Relaxed structures from a DFT study of interstitial Ru in PbZrO3 (Pbam)

They can include metastable forms and reference structures, such as a clean host or a free molecule. Learned potentials proposed many of the starting structures, and made any amorphous part.

A periodic cell (O96Pb32RuZr32, charge -4), relaxed in r2SCAN:
161
Lattice="0 11.8259 -8.2202 0 -11.8259 -8.2202 -11.8314 0 -8.2202" pbc="T T T"
Zr -10.249 -1.387 -22.563
O -11.75 2.851 -22.562
O -8.633 -0.241 -21.983
Pb -10.707 1.594 -20.641
O -10.218 4.12 -20.583
O -10.497 -1.863 -20.538
O -5.895 0.013 -18.864
O -8.818 -0.036 -18.663
O -11.787 -5.882 -18.573
Zr -10.301 -1.437 -18.519
Zr -7.461 1.491 -18.498
Zr -10.409 4.459 -18.529
Zr -10.401 -7.413 -18.273
O -5.77 2.821 -18.291
O -9.007 -3.04 -18.236
O -6.043 -2.854 -18.195
O -11.663 2.843 -18.225
O -8.728 3.076 -18.242
Pb -7.446 -7.299 -16.44
O -9.669 -6.676 -16.44
O -7.607 -4.733 -16.44
Pb -10.094 -4.298 -16.439
Pb -7.092 -1.534 -16.439
O -10.63 -1.134 -16.44
O -4.649 -1.12 -16.44
O -1.568 1.039 -16.44
O -7.099 1.168 -16.44
Pb -10.617 1.585 -16.44
Pb -4.709 1.652 -16.44
Pb -7.71 4.421 -16.442
O -10.08 4.755 -16.44
O -7.711 7.04 -16.439
Pb -10.077 7.519 -16.439
O -10.65 10.594 -16.439
O -6.039 -2.857 -14.684
O -11.66 2.841 -14.653
O -9.024 8.8 -14.694
Zr -10.401 -7.413 -14.607
O -3.158 -3.113 -14.589
O -9.003 -3.037 -14.645
O -0.178 -2.817 -14.553
O -5.768 2.819 -14.587
O -8.726 3.078 -14.637
O -8.534 -8.563 -14.52
Zr -7.503 -10.411 -14.383
Zr -4.486 -7.378 -14.384
Zr -7.348 -4.413 -14.375
Zr -10.301 -1.437 -14.36
Zr -4.375 -1.433 -14.366
Zr -7.461 1.491 -14.382
Zr -1.563 1.478 -14.409
O -2.876 3.036 -14.417
Zr -10.408 4.459 -14.351
Zr -4.545 4.463 -14.369
Zr -7.367 7.379 -14.365
O -5.974 -5.955 -14.273
O -11.788 -5.884 -14.307
O -5.932 5.942 -14.263
O -8.819 -0.034 -14.217
O -2.928 5.863 -14.153
O -2.981 -5.899 -14.068
O -2.917 -0.071 -14.087
O -8.905 -5.831 -13.978
O -5.896 0.011 -14.018
O -0.03 -0.028 -13.972
O -8.932 5.971 -14.048
Pb -7.76 -7.414 -12.498
Pb -1.808 4.35 -12.455
Pb -4.779 -10.298 -12.366
Pb -10.082 -4.536 -12.378
Pb -4.099 -4.381 -12.389
Pb -7.189 -1.411 -12.375
Pb -1.175 -1.415 -12.396
O -7.263 -9.978 -12.328
O -4.314 -7.685 -12.344
O -7.54 -4.062 -12.318
O -1.68 -4.118 -12.315
O -10.496 -1.862 -12.341
O -4.502 -1.898 -12.318
Pb -4.779 1.53 -12.296
O -7.262 1.847 -12.333
O -1.352 1.813 -12.278
O -10.219 4.12 -12.297
O -4.313 4.14 -12.316
Pb -10.081 7.288 -12.279
Pb -4.099 7.441 -12.273
O -7.54 7.764 -12.341
O -4.503 9.927 -12.341
Pb -7.189 10.416 -12.285
Pb -1.81 -7.476 -12.209
Pb -10.707 1.595 -12.239
Pb -7.76 4.411 -12.162
O -8.629 -0.244 -10.898
O -5.908 -0.02 -10.666
O -8.902 5.993 -10.682
O -8.931 -5.857 -10.611
O -0.009 -0.015 -10.617
O -2.979 5.926 -10.591
O -2.926 -5.966 -10.503
O -5.933 -5.883 -10.395
O -2.97 0.008 -10.396
O -5.972 5.873 -10.387
O -0.022 5.902 -10.449
Zr -1.564 -10.348 -10.25
Zr -4.546 -7.363 -10.291
Zr -7.367 -4.447 -10.294
Zr -1.404 -4.424 -10.282
Zr -4.389 -1.456 -10.294
Zr -10.248 -1.383 -10.315
Zr -7.503 1.414 -10.278
Zr -1.531 1.459 -10.269
O -11.75 2.851 -10.318
Zr -4.486 4.448 -10.276
Zr -7.347 7.412 -10.285
Zr -1.414 7.373 -10.278
Zr -4.376 10.392 -10.294
O -2.88 -8.793 -10.242
O -5.693 2.767 -10.116
O -8.537 3.259 -10.139
O -3.159 8.713 -10.07
O -0.18 9.011 -10.106
O -3.138 -3.089 -9.999
O -9.028 -3.027 -9.964
O -0.152 -2.837 -10.017
O -2.772 3.091 -10.009
O -6.066 -2.863 -9.945
Ru -0.04 -9.095 -8.22
O -4.301 -7.27 -8.219
Pb -1.823 -7.179 -8.223
O -1.723 -4.705 -8.22
Pb -4.198 -4.301 -8.22
Pb -7.112 -1.612 -8.219
Pb -1.177 -1.52 -8.22
O -4.716 -1.125 -8.22
O -1.161 1.131 -8.219
Pb -9.809 1.182 -8.22
O -6.985 1.182 -8.22
Pb -4.683 1.524 -8.22
Pb -1.749 4.375 -8.22
O -4.174 4.75 -8.22
O -1.733 7.12 -8.22
Pb -4.181 7.486 -8.219
Pb -1.161 10.273 -8.219
O -6.065 -2.864 -6.494
O -3.135 -3.087 -6.442
O -0.148 -2.839 -6.422
O -2.768 3.095 -6.426
O -5.69 2.766 -6.325
Zr -1.403 -4.424 -6.158
Zr -1.531 1.458 -6.17
Zr -1.413 7.373 -6.161
Zr -4.389 -1.457 -6.145
O -2.973 0.011 -6.042
O -0.024 5.899 -5.99
O -5.91 -0.021 -5.773
O -0.011 -0.016 -5.822
O -1.352 1.813 -4.162
O -1.679 -4.118 -4.124
Pb -1.175 -1.416 -4.04
O -0.03 -0.028 -2.467
O -2.917 -0.073 -2.354

A periodic cell (O48Pb16RuZr16, charge -4), relaxed in r2SCAN with forces of up to 0.17 eV/Å left:
81
Lattice="-5.9157 0 8.2202 5.9157 0 8.2202 0 11.8259 0" pbc="T T T"
O 0.167 2.929 1.719
O -0.125 8.919 1.757
Zr 1.446 4.439 2.016
Zr -1.426 7.336 1.986
O 0.101 0.127 2.148
Zr -1.543 1.49 2.206
O 0.005 5.894 2.214
Pb 1.394 1.458 4.105
O -0.853 2.156 4.091
O 1.677 3.997 4.089
Pb -1.775 4.462 4.089
Pb 1.842 7.388 4.073
O -1.624 7.627 4.085
Pb -1.134 10.056 4.078
O 1.932 10.199 4.1
O 2.937 5.944 5.671
O -2.972 5.942 5.848
O 0.1 0.108 5.976
Zr -1.532 1.488 5.979
O -0.003 5.893 5.973
Zr 1.506 10.368 6.143
O -2.999 0.049 6.234
Zr 4.418 1.458 6.15
Zr 1.44 4.442 6.171
Zr -1.422 7.351 6.187
O 2.908 0.065 6.268
O -2.714 3.186 6.311
O -3.152 8.691 6.347
O 3.161 3.138 6.381
O -0.129 8.949 6.364
O 0.179 2.91 6.462
O 2.829 8.78 6.457
Pb 1.211 1.355 8.067
Pb 4.755 10.396 8.059
O -1.238 1.272 8.165
O 4.634 1.353 8.234
Pb 4.263 4.205 8.25
Pb -1.679 4.266 8.15
O -4.126 4.797 8.212
O 1.774 4.784 8.19
O -1.755 7.019 8.209
O 4.15 7.01 8.187
Pb -4.225 7.594 8.15
O -4.665 10.56 8.172
O 1.221 10.602 8.234
Pb 1.715 7.568 8.257
Pb -1.179 10.431 8.338
Pb -4.723 1.343 8.364
O -0.127 8.881 9.909
O -2.766 3.115 9.986
O 2.777 8.708 10.034
O -3.106 8.757 9.978
O -3.003 0.036 10.131
O 0.168 2.856 10.06
O 3.195 3.19 10.103
O 2.916 0.041 10.174
Zr -1.509 1.452 10.244
Zr 1.432 4.479 10.204
Zr -1.429 7.381 10.235
Zr -4.428 10.357 10.279
O -0.023 5.904 10.414
Zr 1.543 10.338 10.423
O -0.161 11.67 10.421
O 2.922 5.953 10.546
O -2.971 5.936 10.728
Ru 2.938 0.014 12.316
O -1.916 1.662 12.306
Pb 1.103 1.816 12.312
O 1.622 4.214 12.312
Pb -1.839 4.373 12.326
Pb 1.784 7.316 12.328
O -1.661 7.84 12.312
O 0.861 9.685 12.314
Pb -1.371 10.373 12.31
O -0.009 5.917 14.194
Zr 1.551 10.342 14.203
O -0.156 11.673 14.238
Zr 1.436 4.479 14.419
Zr -1.435 7.376 14.381
O 0.16 2.883 14.58
O -0.13 8.877 14.718

A periodic cell (O48Pb16RuZr16, charge -4), relaxed in r2SCAN with forces of up to 0.51 eV/Å left:
81
Lattice="-5.9157 0 8.2202 5.9157 0 8.2202 0 11.8259 0" pbc="T T T"
O -0.087 8.874 1.697
Zr 1.458 4.464 2.062
Zr -1.442 7.367 2.088
Zr 1.494 10.338 2.131
O -0.083 5.85 2.228
O -0.039 2.954 2.315
O -0.11 11.757 2.357
Pb -1.563 4.2 3.892
Pb 1.459 1.738 3.964
O -1.857 1.742 4.067
O 1.817 4.239 4.122
O -1.674 7.74 4.112
O 1.263 9.938 4.132
Pb 1.777 7.231 4.345
Pb -1.252 10.515 4.31
O -0.067 3.066 5.415
O 0.016 0.063 5.826
O 3.01 5.856 5.877
O -2.956 5.902 6.004
O 3.101 11.612 6.018
O -2.866 11.715 6
O 0.096 6.051 6.053
Zr -1.447 7.44 6.135
Zr -1.342 1.595 6.234
Zr 1.531 10.343 6.162
Zr -4.351 10.389 6.185
O -3.156 2.761 6.289
Zr 1.322 4.363 6.297
O 2.665 8.631 6.302
O -0.305 9.128 6.282
O 2.958 3.004 6.493
O -3.167 8.733 6.459
Pb 1.824 1.425 8.092
Pb -1.712 4.762 8.067
O 4.863 1.452 8.226
Pb -4.19 1.691 8.243
O -4.571 4.285 8.203
Pb 4.22 4.363 8.189
O 1.983 5.056 8.197
O 4.207 7.156 8.219
O -1.581 7.269 8.215
O -4.696 10.619 8.232
O 1.155 10.567 8.224
O -1.69 1.059 8.292
Pb -4.129 7.514 8.323
Pb 4.769 10.235 8.285
Pb -1.23 10.287 8.308
Pb 1.743 7.381 8.353
Ru -0.3 2.709 8.567
O 3.093 3.124 9.978
O -3.088 8.796 9.974
O 2.897 8.877 10.042
Zr 1.344 4.375 10.135
O -0.135 8.96 10.149
Zr 4.432 1.43 10.244
O -3.18 2.765 10.153
O -3.034 5.971 10.33
Zr -1.422 7.39 10.327
Zr 1.525 10.36 10.322
O 2.847 0.076 10.406
Zr -1.515 1.362 10.434
O 0.015 5.966 10.437
O 2.822 6.093 10.488
O -3.015 11.714 10.549
O -0.084 2.92 10.689
O -0.121 11.707 10.662
O 1.71 4.182 12.284
Pb 1.756 7.21 12.279
O -1.687 7.699 12.342
O -1.911 1.788 12.434
O 1.357 9.967 12.362
Pb -1.167 10.332 12.44
Pb 1.673 1.619 12.463
Pb -1.626 4.241 12.462
O 0.038 0.049 14.035
O -0.133 3.041 14.179
O 0.048 5.982 14.176
Zr 1.42 4.435 14.323
Zr -1.449 1.416 14.42
Zr -1.439 7.34 14.409
O -0.259 9.049 14.609

A periodic cell (O48Pb16RuZr16, charge +1, atomic moments summing to 0.9 μB), relaxed in r2SCAN with forces of up to 0.13 eV/Å left:
81
Lattice="-5.9157 0 8.2202 5.9157 0 8.2202 0 11.8259 0" pbc="T T T"
O -0.213 9.028 1.816
O 0.115 2.856 1.874
Zr -1.446 7.434 2.044
Zr 1.38 4.465 2.06
O -0.07 5.9 2.222
O 0.03 0.022 2.398
Pb -1.679 4.327 3.555
Pb 1.141 1.468 4.045
O -1.349 1.761 4.073
O 1.655 4.138 4.11
O -1.684 7.757 4.108
O 1.303 9.97 4.107
Pb 1.786 7.521 4.206
Pb -1.172 10.34 4.171
O 0.06 0.053 5.775
O -2.931 5.913 5.946
O 3.031 5.852 5.872
O 0.095 6.064 6.049
O -2.901 11.745 6.013
O 3.026 11.754 6.007
Zr -1.542 1.443 6.138
Zr 4.373 1.465 6.156
Ru -1.363 4.457 6.176
Zr 1.417 4.467 6.155
Zr -1.46 7.424 6.175
Zr -4.397 10.366 6.166
Zr 1.525 10.383 6.174
O -2.901 2.968 6.339
O 2.674 8.663 6.312
O -0.275 9.11 6.324
O 0.094 2.865 6.369
O 3.092 3.054 6.375
O -3.221 8.694 6.355
Pb 4.146 4.42 8.094
O -1.188 1.085 8.214
O 4.738 1.133 8.203
Pb -4.706 1.619 8.216
O -4.225 4.721 8.245
O 1.774 4.77 8.21
O 4.116 7.117 8.22
O -1.773 7.22 8.239
Pb -4.176 7.397 8.189
Pb 1.713 7.403 8.228
Pb -1.258 10.318 8.2
Pb 4.695 10.311 8.21
O -4.744 10.677 8.214
O 1.149 10.677 8.213
Pb 1.148 1.531 8.253
Pb -1.695 4.564 8.789
O 0.088 2.893 9.965
O -2.876 2.993 10.08
O 3.119 3.085 10.064
O -3.209 8.688 10.109
O 2.713 8.7 10.087
O -0.222 9.07 10.078
Zr 4.364 1.389 10.246
Zr -1.556 1.428 10.286
Zr 1.378 4.477 10.278
O -0.031 5.953 10.3
Zr -1.454 7.485 10.304
Zr -4.401 10.353 10.263
Zr 1.505 10.363 10.28
O -2.929 11.765 10.45
O 2.95 11.796 10.356
O -2.865 5.805 10.493
O 2.939 5.915 10.577
O 0.043 0.06 10.652
O -1.321 1.84 12.326
O 1.545 4.144 12.301
Pb 1.81 7.46 12.303
O -1.671 7.719 12.345
O 1.324 9.975 12.329
Pb 1.155 1.511 12.366
Pb -1.819 4.428 12.424
Pb -1.176 10.392 12.371
O 0.037 0.04 13.987
O 0.033 5.957 14.289
Zr 1.449 4.451 14.371
Zr -1.411 7.381 14.396
O 0.134 2.859 14.622
O -0.248 9.063 14.595

A periodic cell (O96Pb32RuZr32, charge +3, atomic moments summing to 1 μB), relaxed in r2SCAN:
161
Lattice="0 11.8259 -8.2202 0 -11.8259 -8.2202 -11.8314 0 -8.2202" pbc="T T T"
O -8.831 -0.03 -22.418
O -11.801 0.04 -22.209
O -10.526 -1.845 -20.554
O -10.219 4.071 -20.551
Pb -10.595 1.414 -20.454
O -11.827 0.009 -18.884
O -5.949 -0.038 -18.893
O -8.918 0.031 -18.685
O -11.794 5.941 -18.669
Zr -10.397 -7.368 -18.51
Zr -10.311 -1.492 -18.483
Zr -7.467 1.443 -18.51
Zr -10.415 4.429 -18.495
O -5.71 2.815 -18.252
O -8.665 3.106 -18.29
O -11.673 -8.981 -18.152
O -9.009 -3.042 -18.19
O -6.079 -2.841 -18.151
O -11.648 2.821 -18.224
Pb -10.532 -10.246 -16.442
Pb -7.672 -7.414 -16.441
O -10.048 -7.013 -16.44
O -7.703 -4.809 -16.44
Pb -10.078 -4.408 -16.44
Pb -7.217 -1.577 -16.439
O -4.568 -1.238 -16.44
O -10.646 -1.123 -16.44
Ru -2.959 0.002 -16.44
O -7.062 1.192 -16.44
O -1.35 1.243 -16.441
Pb -10.611 1.521 -16.441
Pb -4.829 1.884 -16.441
Pb -7.671 4.421 -16.441
O -10.038 4.782 -16.44
O -7.713 7.051 -16.44
Pb -10.078 7.408 -16.439
O -10.688 10.633 -16.44
O -11.67 -8.982 -14.728
O -8.741 -8.782 -14.691
O -9.005 -3.039 -14.693
O -6.077 -2.842 -14.729
O -11.645 2.819 -14.656
O -0.21 -2.811 -14.627
O -5.708 2.813 -14.628
O -8.663 3.108 -14.588
O -9.086 8.721 -14.586
O -3.192 -3.139 -14.505
O -2.724 3.143 -14.504
Zr -7.439 -10.331 -14.398
Zr -10.396 -7.368 -14.371
Zr -4.503 -7.37 -14.394
Zr -7.353 -4.455 -14.371
Zr -10.31 -1.492 -14.398
O -2.958 0.001 -14.383
Zr -7.467 1.443 -14.37
Zr -10.414 4.43 -14.385
Zr -7.334 7.4 -14.385
Zr -10.283 10.386 -14.37
Zr -4.47 -1.545 -14.3
Zr -1.447 1.547 -14.3
Zr -4.465 4.507 -14.345
O -5.895 -5.886 -14.235
O -8.918 0.031 -14.197
O -11.795 5.939 -14.212
O -5.954 5.889 -14.216
O -8.875 -5.912 -14.011
O -2.933 -5.942 -14.041
O -11.826 0.008 -13.997
O -5.949 -0.038 -13.988
O -8.874 5.914 -13.998
O -2.985 5.946 -14.043
Pb -4.134 -4.418 -12.355
Pb -10.595 1.415 -12.428
Pb -1.782 4.422 -12.358
Pb -7.702 4.466 -12.402
Pb -10.047 7.364 -12.402
O -4.591 9.953 -12.363
Pb -7.155 10.414 -12.427
Pb -4.773 -10.326 -12.347
O -7.225 -9.978 -12.326
O -4.297 -7.747 -12.345
Pb -7.702 -7.36 -12.26
Pb -1.782 -7.404 -12.304
Pb -10.047 -4.463 -12.256
O -7.529 -4.069 -12.331
O -1.621 -4.074 -12.315
O -4.592 -1.872 -12.296
O -10.525 -1.844 -12.327
Pb -1.145 -1.499 -12.313
Pb -4.773 1.5 -12.313
O -7.226 1.847 -12.333
O -1.323 1.876 -12.297
O -10.219 4.071 -12.329
O -4.297 4.078 -12.315
Pb -4.135 7.408 -12.304
O -7.528 7.756 -12.329
Pb -7.155 -1.412 -12.232
O -8.873 -5.913 -10.662
O -11.802 0.041 -10.671
O -5.923 -0.006 -10.666
O -2.985 -5.881 -10.617
O -8.874 5.913 -10.649
O -2.932 5.883 -10.618
O -8.831 -0.03 -10.46
O -5.954 -5.935 -10.444
O -0.023 -5.937 -10.428
O -2.96 0.003 -10.433
O -5.893 5.941 -10.426
Zr -4.471 10.281 -10.359
Zr -4.466 -7.318 -10.315
Zr -1.413 -4.453 -10.265
Zr -7.335 -4.426 -10.275
Zr -4.38 -1.454 -10.255
Zr -10.284 -1.44 -10.291
Zr -7.44 1.495 -10.262
Zr -1.538 1.458 -10.255
Zr -4.504 4.456 -10.266
Zr -1.452 7.321 -10.315
Zr -7.353 7.371 -10.289
O -2.726 -8.684 -10.157
O -3.194 8.685 -10.154
O -9.088 -3.106 -10.076
O -3.135 -3.07 -9.972
O -6.105 -2.814 -10.006
O -0.193 -2.805 -10.049
O -5.728 2.81 -10.049
O -8.745 3.041 -9.966
O -2.784 3.073 -9.972
O -0.212 9.016 -10.034
Pb -1.709 -7.485 -8.221
O -4.191 -7.301 -8.22
O -1.758 -4.796 -8.22
Pb -4.14 -4.34 -8.219
Pb -7.138 -1.517 -8.219
Pb -1.24 -1.538 -8.219
O -4.752 -1.107 -8.22
O -7.101 1.125 -8.22
O -1.167 1.111 -8.22
Pb -4.678 1.543 -8.221
Pb -1.775 4.343 -8.221
O -4.158 4.798 -8.22
O -1.724 7.301 -8.22
Pb -4.21 7.485 -8.219
Pb -1.09 9.944 -8.219
O -3.132 -3.069 -6.469
O -2.781 3.075 -6.467
O -6.102 -2.817 -6.434
O -0.19 -2.807 -6.392
O -5.725 2.808 -6.39
Zr -1.413 -4.453 -6.174
Zr -4.379 -1.454 -6.184
Zr -1.538 1.458 -6.185
Zr -1.452 7.321 -6.124
O -0.025 -5.939 -6.011
O -2.959 0.003 -6.007
O -5.923 -0.006 -5.773
O -1.622 -4.074 -4.125
Pb -1.145 -1.498 -4.127
O -1.323 1.876 -4.144
O -2.96 0.002 -2.056
Zr -1.449 1.547 -2.14

A periodic cell (O48Pb16RuZr16, charge +5, net moment 3 μB), relaxed in HSE06 with forces of up to 0.23 eV/Å left:
81
Lattice="-5.9157 0 8.2202 5.9157 0 8.2202 0 11.8259 0" pbc="T T T"
O 0.214 2.849 1.931
O -0.275 9.114 1.875
Zr 1.468 4.633 2.114
Zr -1.432 7.368 2.056
O 0.164 0.191 2.193
O 0.059 6.003 2.16
O -1.367 1.735 4.135
O 1.638 4.194 4.128
Pb -1.8 4.356 4.147
O -1.577 7.77 4.11
O 1.246 10.079 4.076
Pb -1.16 10.167 4.149
Pb 1.888 7.436 4.159
Pb 1.096 1.494 4.683
O -2.987 5.967 5.849
O 2.941 5.976 5.826
O -0.071 0.015 5.876
O 2.69 0.228 5.971
Zr 4.278 1.463 6.128
O -0.078 5.833 6.133
Zr -1.415 7.369 6.139
Zr -4.404 10.222 6.129
Zr -1.635 1.458 6.21
Zr -4.455 4.489 6.19
Zr 1.45 4.53 6.164
Zr 1.513 10.301 6.161
O -3.22 0.194 6.263
O 0.315 2.733 6.298
O 3.23 3.191 6.29
O 2.829 8.799 6.309
O -0.173 9.023 6.33
O -2.682 3.184 6.36
O -3.042 8.808 6.4
Pb -4.856 1.154 7.64
Pb -1.721 4.491 8.13
O -1.165 1.251 8.217
O 4.641 1.307 8.201
Pb 4.169 4.325 8.234
O 1.833 4.737 8.226
O -4.074 4.788 8.247
O -1.757 7.061 8.22
O 4.151 7.139 8.22
Pb -4.102 7.392 8.154
Pb 1.792 7.418 8.234
Pb 4.684 10.242 8.16
Pb -1.164 10.269 8.218
O -4.757 10.589 8.213
O 1.211 10.619 8.203
Pb 1.222 1.437 8.253
O -3.024 2.82 10.116
O 0.156 2.87 10.111
O 3.143 3.092 10.102
O -3.136 8.707 10.092
O 2.724 8.68 10.101
O -0.235 9.053 10.121
Ru -4.388 1.506 10.238
Zr -4.429 10.19 10.244
O -3.073 0.104 10.316
Zr -1.324 1.46 10.282
Zr 4.281 1.456 10.294
Zr 1.456 4.461 10.277
Zr -1.369 7.336 10.264
Zr 1.564 10.341 10.262
O 0.139 6.009 10.408
O 2.999 11.773 10.351
O 0.007 11.817 10.494
O -2.855 5.86 10.618
O 3.006 5.912 10.656
Pb 1.797 7.304 12.208
Pb -1.116 10.148 12.211
O -1.271 1.769 12.339
O 1.657 4.103 12.347
O -1.592 7.735 12.326
O 1.272 10.091 12.329
Pb 1.163 1.602 12.376
Pb -1.76 4.448 12.491
O -0.031 0.034 14.303
O -0.065 5.817 14.259
Zr -1.391 7.356 14.402
O 0.321 2.728 14.525
O -0.143 8.972 14.578

A periodic cell (O48Pb16RuZr16, charge +4, net moment 2 μB), relaxed in HSE06 with forces of up to 0.21 eV/Å left:
81
Lattice="-5.9157 0 8.2202 5.9157 0 8.2202 0 11.8259 0" pbc="T T T"
O 0.211 2.849 1.94
O -0.257 9.082 1.874
Zr 1.48 4.599 2.109
Zr -1.422 7.357 2.059
O 0.082 0.109 2.208
O 0.045 5.97 2.166
O -1.387 1.755 4.14
O 1.653 4.205 4.13
Pb -1.799 4.346 4.118
Pb 1.878 7.424 4.15
O -1.578 7.768 4.11
O 1.252 10.046 4.091
Pb -1.147 10.192 4.134
Pb 1.099 1.492 4.653
O -0.062 0.014 5.846
O -2.971 5.956 5.827
O 2.953 5.971 5.829
O 2.695 0.219 5.958
Zr 4.282 1.46 6.138
O -0.032 5.875 6.102
Zr -1.411 7.359 6.146
Zr -4.401 10.233 6.138
O -3.183 0.161 6.246
Zr -1.629 1.449 6.196
Zr 1.449 4.532 6.17
Zr 1.511 10.299 6.164
O 0.322 2.73 6.27
O 3.225 3.185 6.272
O 2.816 8.791 6.327
O -0.185 9.032 6.345
O -2.713 3.15 6.399
O -3.063 8.789 6.38
Pb -4.823 1.217 7.656
O -1.153 1.255 8.21
O 4.61 1.354 8.198
Pb 4.177 4.282 8.24
Pb -1.783 4.393 8.194
O 1.834 4.719 8.226
O -4.093 4.799 8.237
O -1.754 7.091 8.221
O 4.158 7.143 8.222
Pb -4.093 7.415 8.181
Pb 1.808 7.424 8.234
Pb -1.177 10.261 8.228
Pb 4.721 10.252 8.188
O -4.733 10.54 8.212
O 1.2 10.631 8.204
Pb 1.216 1.428 8.269
O -2.933 2.916 10.102
O 0.171 2.859 10.118
O 3.168 3.108 10.116
O -3.13 8.727 10.102
O 2.732 8.697 10.095
O -0.236 9.055 10.122
Ru -4.396 1.502 10.242
O -3.074 0.105 10.326
Zr 4.306 1.428 10.295
Zr -1.369 1.489 10.278
Zr 1.459 4.459 10.277
Zr -1.369 7.33 10.262
Zr -4.438 10.22 10.25
Zr 1.551 10.347 10.266
O 0.129 5.996 10.411
O 2.964 11.796 10.358
O -0.003 0.002 10.488
O -2.874 5.885 10.604
O 2.997 5.919 10.657
Pb 1.818 7.314 12.235
Pb -1.125 10.147 12.205
O -1.266 1.754 12.341
O 1.67 4.095 12.342
O -1.597 7.745 12.324
O 1.259 10.104 12.33
Pb 1.147 1.578 12.351
Pb -1.789 4.41 12.464
O -0.034 5.854 14.246
O -0.002 0.065 14.335
Zr 1.457 4.496 14.396
Zr -1.391 7.356 14.399
O 0.293 2.762 14.519
O -0.168 8.995 14.567

A periodic cell (O48Pb16RuZr16, charge +3, net moment 1 μB), relaxed in HSE06 with forces of up to 0.14 eV/Å left:
81
Lattice="-5.9157 0 8.2202 5.9157 0 8.2202 0 11.8259 0" pbc="T T T"
O -0.269 9.096 1.935
O 0.119 2.947 1.965
Zr 1.427 4.568 2.094
Zr -1.421 7.361 2.058
O 0.067 0.119 2.155
O 0.057 6.004 2.176
Pb -1.779 4.293 4.043
O -1.452 1.755 4.14
O 1.665 4.251 4.126
Pb 1.868 7.373 4.123
O -1.588 7.767 4.114
Pb -1.137 10.146 4.097
O 1.238 10.072 4.094
Pb 1.146 1.499 4.646
O -2.967 5.965 5.836
O 2.961 5.974 5.847
O -0.042 0.046 5.877
O 2.716 0.19 5.955
Zr 4.296 1.427 6.13
O 0.013 5.914 6.103
Zr -4.393 10.254 6.148
Zr -1.613 1.432 6.186
O 0.298 2.757 6.222
O 3.208 3.16 6.191
Zr -4.441 4.514 6.173
Zr 1.445 4.519 6.183
Zr -1.404 7.341 6.152
Zr 1.499 10.291 6.159
O -3.185 0.162 6.279
O 2.808 8.789 6.32
O -0.197 9.033 6.333
O -2.736 3.126 6.421
O -3.083 8.78 6.35
Pb -4.77 1.297 7.663
O -1.175 1.379 8.218
O 4.52 1.573 8.198
Pb 4.226 4.102 8.233
Pb -1.811 4.273 8.243
O 1.812 4.629 8.225
O -4.102 4.767 8.235
O -1.742 7.162 8.22
O 4.191 7.259 8.218
Pb -4.084 7.453 8.195
Pb 1.838 7.467 8.221
Pb 4.758 10.194 8.178
O -4.708 10.4 8.225
O 1.203 10.583 8.201
Pb 1.179 1.411 8.318
Pb -1.175 10.212 8.262
O -2.92 2.936 10.125
O -3.129 8.716 10.129
O 2.734 8.713 10.107
O -0.241 9.051 10.135
Ru -4.397 1.51 10.243
O 0.2 2.835 10.196
O 3.173 3.137 10.184
O -2.999 0.017 10.321
Zr -1.424 1.414 10.294
Zr 4.325 1.434 10.296
Zr 1.454 4.477 10.255
Zr -1.38 7.31 10.264
Zr -4.393 10.247 10.258
Zr 1.553 10.352 10.274
O 2.946 11.824 10.317
O 0.016 0.009 10.388
O 0.123 5.992 10.404
O -2.887 5.895 10.593
O 2.983 5.939 10.637
Pb -1.134 10.096 12.24
O -1.258 1.71 12.34
Pb 1.171 1.693 12.261
O 1.685 4.102 12.343
Pb 1.833 7.316 12.261
O -1.594 7.74 12.325
O 1.253 10.148 12.332
Pb -1.833 4.371 12.428
O 0.009 5.888 14.246
Zr -1.385 7.33 14.389
O -0.035 0.04 14.484
O 0.296 2.773 14.49
O -0.191 9.013 14.511

A periodic cell (O48Pb16RuZr16, charge +2), relaxed in HSE06:
81
Lattice="-5.9157 0 8.2202 5.9157 0 8.2202 0 11.8259 0" pbc="T T T"
O -0.149 8.981 1.821
O 0.242 2.777 1.925
Zr 1.428 4.481 2.031
Zr -1.399 7.387 2.072
O 0.008 5.91 2.203
O -0.07 11.768 2.381
Ru 2.956 0.008 4.108
O -1.232 1.838 4.109
Pb 0.973 1.76 4.111
O 1.616 4.003 4.108
Pb -1.844 4.508 4.107
Pb 1.833 7.416 4.113
O -1.637 7.687 4.109
O 1.554 10.205 4.108
Pb -1.212 10.5 4.108
O 2.957 5.92 5.699
O -2.958 5.919 5.827
O -0.07 11.768 5.839
O -2.961 0.008 5.873
O 0.013 5.914 6.013
Zr -1.399 7.387 6.146
O 2.955 0.007 6.231
Zr -1.552 1.456 6.182
Zr 4.417 1.496 6.203
Zr 1.43 4.481 6.185
Zr 1.494 10.345 6.202
Zr -4.372 10.385 6.182
O 0.24 2.779 6.291
O -2.793 3.069 6.383
O 3.159 3.113 6.42
O 2.748 8.725 6.417
O -3.13 8.771 6.383
O -0.15 8.982 6.396
O -1.183 1.188 8.182
Pb -4.715 1.563 8.236
Pb 1.2 1.561 8.199
Pb -1.789 4.358 8.178
O -4.147 4.745 8.224
O 1.769 4.748 8.213
O -1.774 7.095 8.224
O 4.142 7.098 8.213
Pb -4.131 7.484 8.18
Pb -1.205 10.28 8.238
Pb 4.709 10.278 8.201
O -4.74 10.654 8.182
O 4.734 1.187 8.256
Pb 4.126 4.356 8.257
Pb 1.784 7.482 8.259
O 1.177 10.652 8.255
O 0.144 2.861 10.039
O -2.753 3.116 10.019
O -3.165 8.729 10.017
O 3.124 3.07 10.054
O 2.787 8.772 10.055
O -0.246 9.063 10.147
O -2.96 0.008 10.206
Zr -1.499 1.496 10.235
Zr -4.422 10.345 10.234
Zr 4.366 1.456 10.255
Zr 1.394 4.455 10.291
Zr -1.435 7.361 10.252
Zr 1.547 10.385 10.255
O -0.016 5.929 10.424
O 2.956 0.007 10.564
O 0.066 0.075 10.598
O 2.954 5.922 10.61
O -2.961 5.922 10.738
Pb 1.207 1.34 12.329
O -1.559 1.637 12.329
O 1.632 4.155 12.328
Pb -1.839 4.425 12.325
Pb 1.839 7.333 12.33
O -1.62 7.839 12.329
O 1.226 10.005 12.328
Pb -0.979 10.08 12.325
O 0.066 0.076 14.057
O -0.012 5.933 14.234
Zr 1.394 4.455 14.366
Zr -1.433 7.361 14.406
O -0.247 9.065 14.511
O 0.143 2.862 14.617
